DFT results

SnZrMoS₆ (space group P3m1) by rVV10 -> mean atomic volume 21.6 Å3/atom
Ti₈C₂N₃ (space group C2/m), +1.5% (001) biaxial strain by DFT (r2SCAN) -> a 10.65 Å, b-axis length 6.141 Å, lattice constant c 5.150 Å, calculated density 4.725 g/cm^3, mean nearest-neighbor separation 2.099 Å, minimum distance from N to its nearest neighbors 2.090 Å
LuNi₂Si₃ (space group I4/mmm) by DFT-PBEsol -> near-Fermi-level density of states (DOS, window half-width ≈ 0.4 eV) 0.465 states/eV per atom
Mo₂NbTe₆ (space group C2/m) by rev-vdW-DF2 -> calculated density 7.465 g/cm^3, mean nearest-neighbor separation 2.732 Å, a 17.55 Å, b-axis length 3.550 Å, lattice constant c 8.212 Å, interaxial angle β in the conventional cell 114.0 °
BaGe₂As₂ (space group P4₂mc), shear strain of +4.5% between the [001] and [100] directions by hybrid DFT (HSE06) -> calculated smallest direct gap 0.968 eV, elastic strain energy 5.439 meV/atom, shearing stress 1.444 GPa
Al5Ga2P6As (space group R3m), at 1 GPa by PET-OMat-S (machine-learned potential) -> mean atomic volume 21.0 Å3/atom
Mg₂MoInO₆ (space group R3), ε_biax = +2% in the (0001) plane, all other strains zero by DFT-PBEsol -> net magnetization 0.10 μB per atom
Al₄GaNP₄ (space group Imm2), uniaxial [001] strain of +2% by GFN1-xTB (tight binding) -> mean atomic volume 19.9 Å3/atom
MnAu₂Sn (space group Fm3̄m) by PBEsol+DMFT -> calculated Eg 0.00 eV
ordered Sn₀.₂₅Ge₀.₇₅S (space group Pmmm) by WC -> near-Fermi-level density of states (DOS, window half-width ≈ 0.2 eV) 0.028 states/eV per atom
Co5Al6 (space group Immm), +0.8% uniaxial strain along [100] by DFT-PBEsol -> mean atomic volume 12.2 Å3/atom
PdRu6 (space group R-3m) by hybrid DFT (HSE06) -> near-Fermi-level density of states (DOS, window half-width ≈ 0.2 eV) 0.848 states/eV per atom
BaSi₄O₉ (space group P6̄c2) by rigid-ion Morse (force field) -> mean atomic volume 12.9 Å3/atom
Sr₂AgO₂Br (space group R3̄m) by SCAN -> E_onset (α = 10 μm⁻¹) 3.559 eV, reflectivity R(λ = 589 nm) 11.94 %, n at 589 nm 2.056, optical extinction coefficient at a wavelength of 589 nm 0.000, n at 193 nm 1.852, optical extinction coefficient at a wavelength of 193 nm 0.398
wurtzite CdO (space group P63mc) by DFT-PBEsol -> mean atomic volume 16.2 Å3/atom [measured: CdO (Fm-3m): volume = 12.95 Å³/atom (diffraction)]
C₄H₉NO₄Se (space group Pc) by HSE06+D3(BJ) (remark: doubtful: the cell isn't fully relaxed) -> calculated smallest direct gap 5.341 eV, reciprocal of the direction-averaged inverse hole effective mass 2.411 m0
87R-SiC (space group R3m), +2.4% biaxial strain in the (0001) plane by PET-OMAD-S+D3(BJ) (machine-learned potential) -> mean atomic volume 10.6 Å3/atom [measured: unstrained SiC (R3m): volume = 10.34 Å³/atom (diffraction)]
Nb3ZnIn2 (space group P4/mmm) by PET-MAD-S 1.6 (machine-learned potential) -> E_f -0.04 eV/atom
Kr (space group P6₃/mmc), 0.5 GPa by rVV10 -> mean atomic volume 39.3 Å3/atom
Nb₂RuMo (space group P4/mmm) by DFT (r2SCAN) (remark: doubtful: differences from other cells or methods may come from unequal k-meshes, smearings or other settings) -> modulus of rigidity (Hill average) 98.99 GPa, Hill-averaged Young's modulus 261.1 GPa, elastic stiffness coefficient c11 425.4 GPa, elastic stiffness coefficient c12 156.1 GPa, elastic stiffness coefficient c13 140.5 GPa, elastic stiffness coefficient c33 432.9 GPa
Ni3Co4Al (space group P4/mmm), on the lattice of Ti3Co4Al by DFT (LDA) -> calculated Eg 0.00 eV
CaCoPdGe₂ (space group I4̄m2) by DFT (LDA) -> net magnetization 0.14 μB per atom
C₂₂H₁₇N (space group C2) by PET-OMAD-S+D3(BJ) (machine-learned potential) -> mean atomic volume 9.0 Å3/atom [measured: volume = 9.67 Å³/atom (133 K, diffraction)]
HfZr2VN4 (space group C2), spins alternating (110) planes by r2SCAN+rVV10 -> net magnetization 0.00 μB per atom